First-principles data

Task: estimate the r2SCAN result for Cd4HgSeTe4 (I-4) (-1.2% axial strain in the [110] direction) (remark: without LO-TO splitting).
Answer: top zone-centre optical mode 172 1/cm

Task: estimate the PBEsol result for the francium barium fluoride FrBa2F5 (I4/mmm) (remark: without LO-TO splitting).
Answer: top zone-centre optical mode 328 1/cm

Q: What does PET-OMAD-S+D3(BJ) (machine-learned potential) give for epsilon-InSe (P-6m2) (ε = +2.4% along [0001], all other strain components zero) (remark: without LO-TO splitting)?
A: The top zone-centre optical mode is 228 1/cm.
Experiment gives unstrained InSe (P-6m2) a highest zone-centre phonon of 226 cm⁻¹ (Raman scattering).

Q: What does PBEsol give for GaAl3P2As2 (Pmm2) (remark: without LO-TO splitting)?
A: The top zone-centre optical mode is 437 1/cm.

Q: What does HSE06 give for the strontium lanthanum platinum antimonide SrLaPt2Sb2 (P-3m1) (remark: without LO-TO splitting)?
A: The top zone-centre optical mode is 193 1/cm.

Q: What does PBEsol give for Ta2Ti2CN3 (Pm) (remark: without LO-TO splitting)?
A: The top zone-centre optical mode is 684 1/cm.

Task: estimate the EAM (force field) result for Ti4FeNi (P4/mmm) (remark: without LO-TO splitting).
Answer: top zone-centre optical mode 284 1/cm

Task: estimate the PBEsol result for the radium barium oxide Ra3BaO4 (Cmmm) (remark: without LO-TO splitting).
Answer: top zone-centre optical mode 373 1/cm

Task: estimate the r2SCAN result for Ag4Pb2S2Te3Se (P1) (remark: without LO-TO splitting).
Answer: top zone-centre optical mode 233 1/cm

Q: What does r2SCAN give for Ge7C (Amm2) (remark: without LO-TO splitting)?
A: The top zone-centre optical mode is 534 1/cm.

Task: estimate the PET-OMAD-S (machine-learned potential) result for InGa5Bi6 (P3m1) (-1% biaxial strain in the (0001) plane) (remark: without LO-TO splitting).
Answer: top zone-centre optical mode 176 1/cm

Q: What does SevenNet-0 (machine-learned potential) give for the tantalum hafnium carbide TaHfC2 (R3m) (remark: without LO-TO splitting)?
A: The top zone-centre optical mode is 660 1/cm.

Q: What does PBEsol give for A15 Ti3Pt (shear strain of +1.5% between the [001] and [110] directions) (remark: without LO-TO splitting)?
A: The top zone-centre optical mode is 312 1/cm.

Task: estimate the HSE06 result for Ag2ZnSiO4 (Pc) (-1.5% biaxial strain in the (001) plane) (remark: without LO-TO splitting).
Answer: top zone-centre optical mode 940 1/cm

Q: What does PET-MAD-S 1.6 (machine-learned potential) give for the titanium tantalum zinc carbide TiTaZnC (R3m) (remark: without LO-TO splitting)?
A: The top zone-centre optical mode is 669 1/cm.

Q: What does PBEsol give for the Ta-V-Mo compound TaVMo2 (Cmmm) (remark: without LO-TO splitting)?
A: The top zone-centre optical mode is 273 1/cm.

Task: estimate the LDA result for stannite-type Cu2HgGeTe4 (remark: without LO-TO splitting).
Answer: top zone-centre optical mode 222 1/cm

Q: What does EAM (force field) give for the Ni-Pt-Fe compound NiPt5Fe2 (I4/mmm) ((001) biaxial strain, ε = -3.6%) (remark: without LO-TO splitting)?
A: The top zone-centre optical mode is 227 1/cm.

Task: estimate the PET-OMAD-S (machine-learned potential) result for the indium aluminum arsenide In4AlAs5 (I-4m2) (remark: without LO-TO splitting).
Answer: top zone-centre optical mode 337 1/cm

Q: What does r2SCAN give for the Sr-Li-Zn compound SrLiZn (P4/nmm) (remark: without LO-TO splitting)?
A: The top zone-centre optical mode is 287 1/cm.

Task: estimate the r²SCAN+D3(BJ) result for the niobium zinc chloride Nb2ZnCl6 (C2/m) (remark: without LO-TO splitting).
Answer: top zone-centre optical mode 349 1/cm

Task: estimate the HSE06+D3 result for H4SnNCl3 (R3) (P = 3 GPa) (remark: without LO-TO splitting).
Answer: top zone-centre optical mode 3454 1/cm

Task: estimate the r2SCAN result for hexagonal WC (P-6m2) (-1.5% biaxial strain in the (11-20) plane) (remark: without LO-TO splitting).
Answer: top zone-centre optical mode 649 1/cm

Task: estimate the PBEsol result for MgSrAu2Zn2 (P-3m1) (remark: without LO-TO splitting).
Answer: top zone-centre optical mode 224 1/cm

Q: What does PBEsol give for In2PAs (Pmn21) (remark: without LO-TO splitting)?
A: The top zone-centre optical mode is 316 1/cm.

Q: What does PET-OMAD-S (machine-learned potential) give for the Ta-Nb compound Ta5Nb3 (P4/mmm) (remark: without LO-TO splitting)?
A: The top zone-centre optical mode is 192 1/cm.

Q: What does PBEsol give for NaNCO (R-3) (at 4 GPa) (remark: without LO-TO splitting)?
A: The top zone-centre optical mode is 2186 1/cm.

Q: What does r2SCAN give for the niobium palladium silicide Nb2PdSi2 (Immm) (ε = +1.5% along [100], all other strain components zero) (remark: without LO-TO splitting)?
A: The top zone-centre optical mode is 472 1/cm.

Task: estimate the vdW-DF3-opt1 result for the Ta-Rh-Al compound TaRh2Al (P4/mmm) (remark: without LO-TO splitting).
Answer: top zone-centre optical mode 334 1/cm

Task: estimate the MACE-MPA-0 (machine-learned potential) result for Ba2PdAuP2 (P-6m2) (at 2 GPa) (remark: without LO-TO splitting).
Answer: top zone-centre optical mode 234 1/cm

Q: What does PBEsol give for Pb3SnS2Se2 (Cmmm) (remark: without LO-TO splitting)?
A: The top zone-centre optical mode is 215 1/cm.

Q: What does vdW-DF3-opt2 give for CaN2Cl2 (C2/m) (remark: without LO-TO splitting)?
A: The top zone-centre optical mode is 2358 1/cm.